Q: What does DFT (PBEsol) give for BaCa₄Te₅ (space group No. 12)?
A: The formation energy is -1.67 eV per atom.

Q: What does r2SCAN+rVV10 give for PbSi₂CGe₂ (space group No. 156) (under biaxial strain of +3% in the (112̄0) plane)?
A: The mean atomic volume is 21.2 A^3/atom.

Q: What does HSE06 hybrid DFT give for RbK2LaCl6 (space group R3) (+3% uniaxial strain along [0001])?
A: The computed band gap Eg is 6.65 eV.

Q: What does PET-MAD-S 1.6 (machine-learned potential) give for Nb₇MoC₄ (space group No. 156)?
A: The formation energy is -0.55 eV per atom.

Q: What does MS2 give for CuAgZnSiSe₄ (space group No. 82) (remark: doubtful: it includes the strain energy of another functional's geometry)?
A: The formation energy is -0.29 eV per atom.

Measurements on AgAlSe2 (I-42d) find a = 5.968 Å and a density of 5.07 g/cm³ (chalcopyrite, X-ray).
Task: estimate the r2SCAN meta-GGA result for chalcopyrite silver aluminium selenide.
Answer: length of lattice vector a 5.997 Å, c 10.93 Å, calculated density 4.948 g/cm^3, mean nearest-neighbour distance 2.462 Å and Se–neighbour distance averaged over the 4 closest atoms 2.529 Å

Task: estimate the r2SCAN meta-GGA result for CrCu4In (space group F-43m).
Answer: mean atomic volume 13.7 A^3/atom

Q: What does r2SCAN meta-GGA give for InAl₂BN₄ (space group No. 111) (pressure: 5 GPa)?
A: The volumetric strain is -2.189 %.

Task: estimate the DFT-LDA result for ScV₂Ga₄ (space group No. 139).
Answer: DOS within ~0.2 eV of EF 0.516 states/eV per atom

Task: estimate the r2SCAN meta-GGA result for Cs2VI3F (space group Immm) (+3% uniaxial strain along [010]).
Answer: lowest zone-center optical phonon frequency (negative if imaginary) -39.15 cm^-1

Task: estimate the DFT-LDA result for KLiTe (space group No. 194).
Answer: elastic constant C13 14.08 GPa, elastic constant C33 23.90 GPa, elastic constant C44 16.67 GPa, Poisson's ratio (Voigt–Reuss–Hill average) 0.215, speed of sound (longitudinal, polycrystalline) 3.595 km s⁻¹ and transverse wave speed cT in a polycrystalline solid 2.166 km s⁻¹

Task: estimate the DFT (PBEsol) result for LuGaB₂O₆ (space group No. 148).
Answer: computed band gap Eg 4.81 eV